DFT results

Compound  Space group  System  Theory  Volume per atom [Å^3/atom]  observed
BaTeSe2  P4mm, No. 99  +1% biaxial strain in the (001) plane  LAK  34  -
Lu2SiO5 (LSO)  C2/c, No. 15  -  SevenNet-l3i5 (machine-learned potential)  11  Lu2SiO5 (P21/c): volume = 12.04 Å³/atom (diffraction)
ordered Sn0.5Ge0.5O2  I-4m2, No. 119  -0.8% biaxial strain in the (001) plane  r²SCAN  12  -
In3BP3As  Amm2, No. 38  -  GGA-PBEsol  22  -
Mo2PtCu  Pmm2, No. 25  -  SevenNet-0 (machine-learned potential)  15  -
BaInSb  P3m1, No. 156  -  rSCAN  37  -
Rb3KN4F2  Cm  -  PET-MAD-S 1.6 (machine-learned potential)  21  -
RbKNa2SeS  Imm2  -  vdW-DF2  30  -